Calculated properties

GGA-PBEsol run on NbTiN2 (11-20) in P3m1, 9.6 Å film finished: work function φ = 3.18 eV
GGA-PBE run on VSrN2 (010) in P2_1/c, 11.0 Å film finished: work function φ = 2.79 eV
r2SCAN meta-GGA run on Al3Co (111) in Pm-3m, 13.0 Å film finished: work function φ = 4.36 eV
PW91 run on SnMg3, (0001)-oriented film, about 13 Å thick, with Cd for the outermost Mg finished: work function φ = 3.94 eV
GGA-PBE run on TiTaSi4 in F222, (110) surface, 6.3 Å film finished: work function φ = 4.20 eV
PBE+rVV10L run on IrCuAl2 in Cmme, (110) surface, 4.3 Å film finished: work function φ = 4.75 eV
optB86b-vdW run on W2Ta (001) in Fmmm, 13.6 Å film finished: work function φ = 5.01 eV
GGA-PBE run on FeCo, (110)-oriented film, about 10 Å thick, with Pt for the outermost Fe finished: work function φ = 5.36 eV
GGA-PBE run on Al3Ru2 (001) in I4/mmm, 7.1 Å film (remark: doubtful: the k-mesh, or the interpolation on it, may be too coarse) finished: work function φ = 3.42 eV
r2SCAN+rVV10 run on AlNb (010) in Cmmm, 19.3 Å film finished: work function φ = 4.22 eV
r2SCAN meta-GGA run on BeAu (001) in P2_13, 7.0 Å film (remark: doubtful) finished: work function φ = 4.85 eV
DFT-LDA run on Ga2ZnS4, point defect In_{Zn} in a sheet, 1 in 4 finished: work function φ = 3.97 eV
GGA-PBE run on ZrHfC2 (110) in P4/mmm, 7.0 Å film finished: work function φ = 3.86 eV
PW91 run on PdNiGe2 in P21/m, (010) surface, 5.3 Å film finished: work function φ = 4.45 eV
DFT-LDA run on TaP2 (100) in C2/m, 11.6 Å film finished: work function φ = 3.77 eV
GGA-PBEsol run on B27 TiSi (100), 12.9 Å film finished: work function φ = 2.98 eV
DFT-LDA run on SnPd2Li (110) in Fm-3m, 8.9 Å film finished: work function φ = 4.50 eV
GGA-PBEsol run on Al2GaSb3 (11-20) in P3m1, 6.5 Å film finished: work function φ = 4.81 eV
WC run on ZrNBr, C substituting for N in a sheet, 1 in 8 finished: work function φ = 6.41 eV
r2SCAN+rVV10 run on nickeline (NiAs), (10-10) facet, 9.5 Å film finished: work function φ = 5.07 eV
GGA-PBE run on TiWTa4C6 (010) in C2/m, 4.7 Å film finished: work function φ = 4.19 eV
GGA-PBEsol run on MoW (001) in Pmmm, 15.6 Å film finished: work function φ = 4.74 eV
GGA-PBEsol run on Al2CuNi (110) in P4/mmm, 6.2 Å film finished: work function φ = 4.64 eV
PBE+D3(BJ) run on NbSe2 in P6_3/mmc, 2D form, 4 layers finished: work function φ = 5.59 eV [observed: NbSe2 (P63/mmc): work function = 5.9 eV]